Computed values

MVS predicts that substitutional Ca on the Ti site (site 1 of 2) in barium titanium oxide (BaTiO3) (space group #20) (1 of 6 replaced) (remark: doubtful) has a net μ_spin per cell of 2.02 μB and a largest local magnetic moment (spin contribution) of 0.446 μB.
r²SCAN predicts that substitutional Si on the C site (site 1 of 2) in Hf8C3N4 (space group #12) (1 of 6 replaced) has an a of 9.233 Å, a lattice parameter b of 9.255 Å, a c lattice constant of 6.512 Å, an average bond length at the dopant site (6 nearest neighbors) of 2.434 Å and a volumetric strain based on volume per atom of 3.528 %.
r²SCAN predicts that rock-salt tin monotelluride (space group #225) has a mean atomic volume of 32.3 Å^3/atom. Experimentally, it has a volume of 31.11 Å³/atom (diffraction).
DFT-LDA predicts that In4Ni4Co4ZrHf3 (space group #215) (remark: doubtful) has a mean atomic volume of 14.3 Å^3/atom.
MACE-MPA-0 (machine-learned potential) predicts that substitutional As on the O site (next to 1 Sn) in Ruddlesden-Popper dibarium stannate (1 of 20 replaced) has a ΔE_sub of 5.20 eV.
optB88-vdW gives the Mg-Ag-Sn compound Mg3Ag3Sn (space group #176) an average DOS within approximately ±0.4 eV of the Fermi level of 0.292 states/eV per atom.
SOGGA gives the Ru-Pb compound RuPb2 (space group #136) an average DOS within approximately ±0.4 eV of the Fermi level of 0.511 states/eV per atom.
GGA-PBEsol predicts that Ti6VCrMn8 (space group I4/mmm) has a Hill-averaged shear modulus GH of 88.99 GPa, a Young's modulus (Voigt–Reuss–Hill average) of 234.9 GPa, a frequency of the highest optical mode at Γ in the computed cell of 362.9 1/cm, an alloy formation enthalpy from the P4/mmm parent compounds Ti3VMn4 and Ti3CrMn4 of -3.113 meV/atom, a νH of 0.320 and a longitudinal acoustic velocity (polycrystalline average) of 6.911 km s⁻¹.
r²SCAN predicts that Ba4SO3 (space group #215) has a CBM effective mass of 0.41 m_0.
rMS-RPBEl gives the (11-20) surface plane of molybdenum monoarsenide (MoAs) (space group #187) (film 8.3 angstroms in thickness) a calculated bandgap of 0.00 eV.
PET-OMat-S (machine-learned potential) gives the Fe-Sn compound Fe3Sn (space group #194) a mean atomic volume of 13.9 Å^3/atom. Measurements on Fe3Sn (P63/mmc) find a volume of 13.98 Å³/atom (diffraction).
r²SCAN predicts that Sr2Ca3Zn2 (space group P-1) has an average DOS within approximately ±0.4 eV of the Fermi level of 1.074 states/eV per atom.